At the DFT (r2SCAN) level, TiWO5 in I4mm shows a heat of formation of -2.56 eV/atom.
At the DFT-PBE level, tetragonal La$_2$FeAlO$_6$ in P4/mmm (under 3 GPa pressure) shows an a of 3.803 angstrom, a unit-cell parameter c of 7.671 angstrom, a D$_{calc}$ of 6.835 g/cm³, a mean NN distance of 2.053 angstrom, a shortest bond length from La to its first coordination sphere of 2.689 angstrom and a longest La bond length in the first coordination shell of 2.702 angstrom.
According to PBE+D3(BJ), hexagonal SiS$_2$ in P6$_3$/mmc has a heat of formation of -0.25 eV/atom. As measured, SiS2 (Ibam) has a formation enthalpy of -250 kJ/mol (298 K, thermochemical tables).
According to MACE-MPA-0 (machine-learned potential), tetragonal Fe$_2$CoPd in P4mm has a stiffness matrix element C44 of 105.6 GPa, a Poisson's ratio (Voigt–Reuss–Hill average) of 0.327, a longitudinal wave speed c$_L$ in a polycrystal of 5.362 km s⁻¹, an isotropic aggregate V$_S$ of 2.719 km s⁻¹ and a Debye temperature Θ$_D$ from the average sound velocity of 387.0 K.
At the RPBE level, hexagonal Co$_3$NiCu$_3$Zn in P$\bar{6}$m2 (under 8 GPa pressure) shows a mean density of states in a window of roughly ±0.2 eV centred on E$_F$ of 0.789 states/eV per atom, an electron spin polarization in an energy window around E$_F$ of -53.26 % and a highest spin moment of any atom of 1.501 μ_B.
According to DFT (r2SCAN), trigonal HgZn$_3$S$_3$Se in P3m1 has a calculated band gap E$_g$ of 1.20 eV.
According to DFT (LDA), Nb3Pb in Pm-3m (remark: doubtful: the k-mesh, or the interpolation on it, may be too coarse) has a mean density of states in a window of roughly ±0.2 eV centred on E$_F$ of 0.975 states/eV per atom and a ⟨v$_F$⟩ of 3.411 10⁵ m/s.
At the hybrid DFT (HSE06) level, cubic BaTiO$_3$ (+2% [001] uniaxial strain, lateral dimensions fixed) shows a calculated band gap E$_g$ of 3.12 eV. Experimentally, unstrained BaTiO3 (Pm-3m) has a band gap of 3.41 eV (thermal gap from high-temperature equilibrium conductivity (above 600 C), conductivity minimum vs PO2).
At the PBE0 level, SnSi2Ge3 in I-4m2 (+1.5% biaxial strain in the (001) plane) shows a calculated band gap E$_g$ of 1.23 eV.
At the DFT-PBEsol level, hexagonal SrMg$_3$ in P6$_3$/mmc (+1.5% biaxial strain parallel to (0001)) shows an average volume per atom of 29.7 A^3/atom.
According to PBE0@PBE, Sn2S3Se in P3m1 (-0.5% biaxial strain in the (0001) plane) has a calculated band gap E$_g$ of 1.95 eV.
At the DFT-PBE level, monoclinic Os$_3$NiSb$_3$As$_5$ in Pm (-3% biaxial strain parallel to (001)) shows a longest As bond length in the first coordination shell of 2.646 angstrom and an ε$_{zz}$ (z normal to the (001) plane) of 1.514 %.
At the PET-OMat-S (machine-learned potential) level, orthorhombic Sr$_2$WO$_5$ in Pnma shows an average volume per atom of 14.4 A^3/atom.
At the DFT-PBEsol level, ilmenite CoMnO$_3$ (-1.5% uniaxial deformation along [0001]) shows an average volume per atom of 9.1 A^3/atom.
At the rev-vdW-DF2 level, trigonal YAl$_5$N$_6$ in P$\bar{3}$m1 (under 8 GPa pressure) shows an average volume per atom of 9.1 A^3/atom.
At the DFT-PBE level, rhombohedral GaAlNAs in R3m (+0.5% uniaxial deformation along [0001]) shows an average volume per atom of 16.6 A^3/atom.